Simulation summary

LDA predicts that a sheet of Sc2Te3 (R-3m) (1 layer) has an ionisation energy of 5.4 eV.

revTPSS predicts that Li2CoCl4 (Cmmm) has a max. atomic spin moment ms of 2.563 Bohr magnetons. In experiments on it, the ordered moment is 2.1 μB (for Co, 1.5 K, zero-field neutron powder diffraction).

LDA predicts that TaV2N3 (P-6m2) has an electronic DOS in a window of about ±0.4 eV centered on the Fermi energy of 0.178 states/eV per atom.

PBE+D3(BJ) predicts that a sheet of MoReS4 (Cm) (1 layer) has an electronic DOS in a window of about ±0.2 eV centered on the Fermi energy of 0.511 states/eV per atom.

r²SCAN predicts that a (001)-oriented PdSn4 surface (Ccce) (thickness t = 6.5 Å) (remark: doubtful: it includes the strain energy of another functional's geometry) has a surface energy γ of 0.6 J m⁻².

GGA-PBEsol gives yttrium oxytelluride (I4/mmm) a calculated maximum gap around the Fermi energy of 1.010 eV and a calculated occupied-unoccupied gap of 1.010 eV.

SCAN predicts that a (001)-oriented film of titanium disilicide (thickness of about 8 Å, with substitution of the outermost Ti by Ta) has a work function Φ of 4.2 eV.

MACE-MPA-0 (machine-learned potential) gives Cu2NiSn (Cmcm) (remark: without LO-TO splitting) an ω_max(Γ) of 206 cm-1.